| formula | symmetry | case | theory | atomic volume [Å^3/atom] | expt. |
|---|---|---|---|---|---|
| Ti3NiPd2Ge3 | Amm2 | +4.5% uniaxial strain along [100] | DFT-r2SCAN | 15 | - |
| monoclinic TaGaSrS5 | C2/c | - | DFT-r2SCAN | 23 | - |
| MgSiF6 | Fm-3m | - | DFT-r2SCAN | 12 | - |
| CuBSe2 | C2/m | - | GAM | 21 | - |
| tetragonal Mg2LiNTe | P4/mmm | - | DFT-PBEsol | 16 | - |
| trigonal SnCdPbS3 | P3m1 | - | PET-OMat-S (machine-learned potential) | 24 | - |
| tetragonal ScGaCu2S4 | I-42m | - | DFT (LDA) | 19 | - |
| RuPdP | F-43m | - | SevenNet-l3i5 (machine-learned potential) | 15 | - |
| tetragonal RhFr2F5 | P4/mmm | - | rMS-RPBEl | 26 | - |
| orthorhombic CaGeF4 | Amm2 | - | PET-MAD-S 1.6 (machine-learned potential) | 14 | - |
| rhombohedral TiCdN2 | R-3m | - | DFT-PBEsol | 11 | - |
| hexagonal lithium borocarbide (LiBC) | P-6m2 | - | PET-OMat-S (machine-learned potential) | 8 | - |
| Te2Se | P63mc | - | BEEF-vdW | 32 | - |
| cubic Fr4ClBr3 | Pm-3m | - | DFT-PBEsol | 48 | - |
| orthorhombic Cs3H2F | Immm | - | r2SCAN+SOC | 30 | - |
| tetragonal Cu2MgSiTe4 | I-42m | - | DFT-r2SCAN | 28 | - |
| monoclinic Au2RbKCs2P2 | Pm | at 8 GPa | HISS+SOC | 26 | - |
| cubic FeCrTa2 | Fm-3m | +2% biaxial strain in the (001) plane | DFT-HSE06 | 15 | - |
| GaTaO4 | Pnc2 | - | DFT-PBEsol | 11 | - |
| orthorhombic Co2ScBSi | Fmm2 | - | DFT-PBEsol | 11 | - |
| rhombohedral MgHg3Se4 | R3m | - | DFT-PBEsol | 28 | - |
| rhombohedral Si5C2Ge3 | R3m | at 8 GPa | DFT-PBEsol | 15 | - |
| tetragonal Au2RuTi | P4/mmm | - | DFT-r2SCAN | 16 | - |
| tetragonal AlAuSe2 | P4_2/m | - | DFT (LDA) | 26 | - |
| cubic MoHf3N | Pm-3m | - | DFT-r2SCAN | 17 | - |
| rhombohedral RbGeP | R3m | - | DFT-r2SCAN | 27 | - |
| monoclinic Au2RbK3Sb2 | Pm | - | DFT-PBEsol | 34 | - |
| tetragonal Au3AsTe4 | I-42m | +2.25% biaxial strain in the (001) plane | DFT-PBEsol | 30 | - |
| rhombohedral AlIn3PSb3 | R3m | - | DFT-r2SCAN | 31 | - |
| rhombohedral TiAl2ZnO6 | R3 | - | LDA+U | 9 | - |
| cubic strontium aluminate (SrAl2O4) | Fd-3m | - | MACE-MPA-0 (machine-learned potential) | 12 | SrAl2O4 (P21): volume = 13.71 Å³/atom (diffraction) |
| monoclinic Ba2N2H | C2/c | -1% biaxial strain in the (001) plane | r2SCAN+SOC | 21 | - |